Computed values

| compound | symmetry | functional | remark | maximum zone-center phonon frequency (no LO-TO splitting) [cm⁻¹] | measured |
|---|---|---|---|---|---|
| hexagonal BiTeCl | P63mc | r2SCAN+D4 | without LO-TO splitting | 194 | - |
| orthorhombic TlPbBr2Cl | Cmcm | r2SCAN+rVV10 | without LO-TO splitting | 221 | - |
| NbS2ICl | P-1 | r2SCAN+rVV10 | without LO-TO splitting | 591 | - |
| tetragonal NaAlBr4 | I41/a | r2SCAN+rVV10 | without LO-TO splitting | 395 | - |
| orthorhombic Sm4O4Se3 | Amm2 | r²SCAN | without LO-TO splitting | 514 | - |
| K3V(O2)4 | I-42m | r²SCAN | without LO-TO splitting | 965 | highest zone-centre phonon 888 cm⁻¹ (powder, room-temperature Raman) |
| hexagonal InGaO3 | - | r2SCAN+rVV10 | without LO-TO splitting | 681 | - |
| Ca2PdTiO6 | C2/m | r²SCAN | without LO-TO splitting | 718 | - |
| SnRe2O9 | C2/c | r²SCAN | without LO-TO splitting | 1056 | - |
| NaGaSeS | Ima2 | r2SCAN+rVV10 | without LO-TO splitting | 364 | - |
| monoclinic HgTaF6 | C2/m | HSE06 | without LO-TO splitting | 711 | - |
| Pt2TeCl2 | Ibam | r2SCAN+rVV10 | without LO-TO splitting | 319 | - |
| wurtzite GaN | P63mc | r²SCAN | without LO-TO splitting | 696 | highest zone-centre phonon 692 cm⁻¹ (300 K, inelastic x-ray scattering) |
| trigonal LiSbP2Se6 | P-31c | r²SCAN | without LO-TO splitting | 480 | - |
| monoclinic Na3TaO4 | C2/m | r²SCAN | without LO-TO splitting | 779 | - |
| rhombohedral Y2TeF4 | R-3m | r²SCAN | without LO-TO splitting | 396 | - |
| monoclinic NaMgBO3 | C2/c | PBEsol | without LO-TO splitting | 1249 | - |
| RbAuSe | Cmcm | r2SCAN+rVV10 | without LO-TO splitting | 235 | - |
| monoclinic Na2MgGeO4 | Pc | r²SCAN | without LO-TO splitting | 788 | - |
| SrPb2I6 | P-31m | r2SCAN+rVV10 | without LO-TO splitting | 131 | - |
| rhombohedral PbHfF6 | R-3 | r²SCAN | without LO-TO splitting | 620 | - |
| KCN | Imm2 | r²SCAN | without LO-TO splitting | 2143 | - |
| tetragonal KBS2O8 | P4/ncc | r²SCAN | without LO-TO splitting | 1410 | - |
| LuPO4 | I41/a | r²SCAN | without LO-TO splitting | 1007 | LuPO4 (I41/amd): highest zone-centre phonon 1067 cm⁻¹ (295 K, micro-Raman) |